Ag₃SiTe₄(010) surface [Pmn2₁], d_slab = 7.6 Å / hybrid DFT (HSE06) / average DOS within approximately ±0.2 eV of the Fermi level 0.254 states/eV per atom
AgCu₂Ni₄Co₅ [Cm] / BEEF-vdW (remark: doubtful: it includes the strain energy of another functional's geometry) / E_f 0.17 eV atom⁻¹
Ga₄NiCa [Pmma], neutral Ga vacancy (V_Ga) (next to 2 Ca, 8 Ga and 2 Ni), 24-atom supercell, referenced to the pure elements / hybrid DFT (HSE06) (remark: doubtful: it includes the strain energy of another functional's geometry) / ΔE_f 0.07 eV
Ni₃CoSc₄(110) surface [P4/mmm], d_slab = 11.0 Å / WC (remark: doubtful: it includes the strain energy of another functional's geometry) / surface energy per unit area 1.69 J/m²
InCo₃Y₃ [Cmcm], Sn substituting for In (Sn_In), 1 in every 6 substituted / DFT (PBEsol) / substitution energy -0.58 eV
ordered PtSe₁.₈Te₀.₂ [P1], neutral antisite Pt on the Se sublattice (Pt_Se) (site 7 of 9), 30 atoms per supercell / DFT (LDA) / average DOS within approximately ±0.4 eV of the Fermi level 0.247 states/eV per atom
LaYNiCu [F-43m] / DFT (PBEsol) / average DOS within approximately ±0.2 eV of the Fermi level 0.781 states/eV per atom / avg. Fermi velocity v_F 3.877 10⁵ m/s / Voigt–Reuss–Hill shear modulus 25.12 GPa / Hill Young's modulus E_H 67.84 GPa / elastic constant C11 117.1 GPa / elastic constant C12 54.93 GPa
SnPb₂MgSe₂S₂ [P2₁/m] / AM05 / hole conductivity effective mass (directional harmonic mean) 0.180 m_0
cotunnite (PbCl₂), (110) slab, d_slab = 7.2 Å / hybrid DFT (HSE06) / valence band maximum below the vacuum level 7.18 eV
B6PAs3Sb2 [P3m1], Bi substituting for As (site 1 of 3), 1 in 12 / DFT (r2SCAN) / substitution energy 2.26 eV
Ni₂PdSc₃ [P4/mmm], Co substituting for Ni (Co_Ni), 1 in every 8 substituted / DFT (PBEsol) / average DOS within approximately ±0.4 eV of the Fermi level 0.679 states/eV per atom
Mg2VO4 [Fd-3m], Li substituting for V, 25% Li / DFT (r2SCAN) / average DOS within approximately ±0.4 eV of the Fermi level 0.074 states/eV per atom / total magnetization of the cell 0.000 μB / maximum site-projected spin moment 0.000 μB
Cd4ZnS4Se [Imm2], (010) surface, 8.1 Å film / vdW-DF-C09 / calculated E_g (direct) 1.712 eV
wurtzite InP [P6₃mc] / hybrid DFT (HSE06) / calculated maximum gap around the Fermi energy 1.449 eV / calculated HOMO-LUMO energy gap ΔE_HL 1.449 eV; vs lab value: InP (P63mc): band gap = 1.42 eV (nanostructure, 300 K, photoluminescence)
CdZn4Se4Te [Cm], neutral Se vacancy (site 1 of 4), 30-atom cell / LDA+U / total magnetization of the cell 0.085 μB / maximum site-projected spin moment 0.017 μB
Ni₃Co₃Fe(112̄0) surface [R3m], d_slab = 3.7 Å / optPBE-vdW / electron work function 4.67 eV